DFT results

As measured, YPtSb (F-43m) has a band gap of 0.16 eV (high-temperature resistivity). hybrid DFT (HSE06) predicts that YPtSb (space group Pnma) has a theoretical band gap of 0.00 eV.
r2SCAN+rVV10 gives Y8Sn3BiTe4 (space group R-3m) an interband part of Im ε(ω) at a photon energy of 3 eV of 9.1 and an interband part of Im ε(ω) at a photon energy of 5 eV of 8.5.
r2SCAN+U predicts that CdCo(AsO4)(OH) (space group Pnma) has a rigidity modulus of 40.7 GPa, a Young's modulus of 107 GPa, a Poisson's ratio of 0.32, a mass density of 5.41 g/cm3, a bulk modulus B of 93.0 GPa and a universal anisotropy index A^U of 0.62.
r2SCAN+rVV10 gives orthorhombic BaMgS2 (space group No. 62) a Pugh ratio (K/G) of 2.00, a longitudinal sound velocity of 4.66 km/s, a vt of 2.55 km/s, an average sound speed v_avg of 2.85 km/s, a Debye temperature of 286 K and a minimum phonon thermal conductivity of 0.62 W/mK.
r2SCAN+U gives monoclinic V2MoF8 (space group No. 12) a bulk modulus of 81 GPa.
DFT (r2SCAN) predicts that hexagonal ZrPt3 (space group No. 194) has a formation energy of -1.10 eV atom⁻¹.
DFT (r2SCAN) gives monoclinic NaTiSbO5 (space group No. 15) an n-type DOS effective mass of 1.4 m_0, an effective conduction band density of states (300 K) of 4e+19 cm^-3, a ΔE to next CB of 1.23 eV, a valence-band hole effective mass of 5.4 m_0, a density-of-states mass md* for holes of 9.4 m_0 and a hole effective density of states (Nv) at room temperature of 7.2e+20 cm^-3.
DFT (r2SCAN) predicts that tetragonal Cu4NiS4 (space group No. 121) has a mean Ni spin magnetic moment including the spin polarization it induces of 1.5 μB.